First-principles data

PBEsol predicts that PdNi3Ge4 [Pm] (at 15 GPa) has a V/N of 12.7 Å³ per atom.
SevenNet-0 (machine-learned potential) gives Ba3AlPO7 [P63mc] a V/N of 18.4 Å³ per atom.
PBE predicts that β-lithium sulphate (uniaxially strained by -1% along [010]) has a V/N of 12.1 Å³ per atom. In experiments on unstrained Li2SO4 (P21/c), the volume is 11.70 Å³/atom (diffraction).
PET-OMAD-S (machine-learned potential) predicts that TaVN2 [Imm2] has a V/N of 9.6 Å³ per atom.
PBE gives ordered BaZr0.5Ti0.5O3 [P4/mmm] a formation energy of -3.18 eV atom⁻¹.
MACE-MPA-0 (machine-learned potential) predicts that Ge5SiN8 [Pm] (-1% uniaxial strain along [010]) has a total energy per atom referenced to zero strain of 1.235 meV/atom and a uniaxial stress σ (positive in tension) of -3.230 GPa.
PBEsol predicts that Co3InSnS2 [R-3m] has a ρ of 7.489 g/cm³, an avg. NN distance rNN of 2.283 Å, a unit-cell edge length a of 5.216 Å, a unit-cell parameter c of 13.40 Å and a mean distance between the indium site and the 6 closest atoms of 2.693 Å. Measurements on it find a = 5.32 Å (rhombohedral).
WC predicts that FeCoPd [P3m1] has a total magnetic moment per atom of 1.60 Bohr magnetons per atom.
PBE+D3(BJ) gives In2GaSbAs2 [P3m1] a computed VBM–CBM gap of 0.00 eV.
PBE predicts that FePtNi6 [P4/mmm] (uniaxially strained by -1.5% along [001]) has a total magnetic moment per atom of 0.85 Bohr magnetons per atom.
PBEsol predicts that TiSiO4 [F-43m] (at 6 GPa) has a min. optical phonon freq. at Γ (imag. as negative) of -135.2 cm^-1, a direction-averaged optical dielectric constant of 2.569, an isotropically averaged refractive index n(λ → ∞) of 1.603 and a linear birefringence (e-ray index minus o-ray index) of 0.000.
PBEsol predicts that ordered Sn0.2Si0.8C [I-4m2] has a formation energy of 0.01 eV atom⁻¹.
PBEsol predicts that ordered CGe2.5Si2.5 [Pm] has a ρ of 4.162 g/cm³, an avg. NN distance rNN of 2.171 Å, a unit-cell edge length a of 6.327 Å, a lattice parameter b of 3.625 Å, a unit-cell parameter c of 9.177 Å and a conventional unit cell angle β of 90.07 degrees.
CHGNet 0.3.0 (machine-learned potential) predicts that Ba2Sb2O5 [P21/c] (ε_biax = +2% in the (001) plane, all other strains zero) has a total energy per atom referenced to zero strain of 3.931 meV/atom and an average in-plane stress (tensile positive) of 1.383 GPa.
LDA gives Janus SnSSe [P3m1] a computed VBM–CBM gap of 0.58 eV. Measurements on SnSSe (alloy, P-3m1) find a band gap of 1.59 eV (nanostructure, diffuse reflectance).
r2SCAN predicts that TlScF4 [P4/mmm] (+3% uniaxial strain along [001]) has a computed VBM–CBM gap of 4.89 eV.